{"compound": "Re3H", "space_group": "R-3c", "method": "revTPSS", "atomic volume [Å³ per atom]": 11.3}
{"compound": "hexagonal Li8O(O2)3", "space_group": "P-6m2, No. 187", "method": "DFT-r2SCAN", "atomic volume [Å³ per atom]": 8.0}
{"compound": "tetragonal Hf2Ir4InSn", "space_group": "P4/mmm, No. 123", "method": "DFT-PBEsol", "atomic volume [Å³ per atom]": 16.6}
{"compound": "orthorhombic Sb2Te3", "space_group": "Pnma, No. 62", "system": "spin polarisation off", "method": "r²SCAN+rVV10", "atomic volume [Å³ per atom]": 34.6, "experiment": "Sb2Te3 (R-3m): volume = 31.97 Å³/atom (302 K, diffraction)"}